When Ca3MgNb2N6 in P1 is calculated with SevenNet-0 (machine-learned potential), the incompressibility is 114 GPa.

When MgAl2O4 in Cmcm is calculated with SevenNet-0+D3(BJ) (machine-learned potential), the incompressibility is 208 GPa. As measured, it has a bulk modulus of 204 GPa (powder, X-ray diffraction in a helium-loaded diamond anvil cell).

We ran MACE-MPA-0 (machine-learned potential) on tetragonal Zr5S4 in I4/m, tetragonal and found that its incompressibility is 86 GPa.

We ran PBEsol on Y3Cu2Al in P4/mmm and found that its incompressibility is 74 GPa.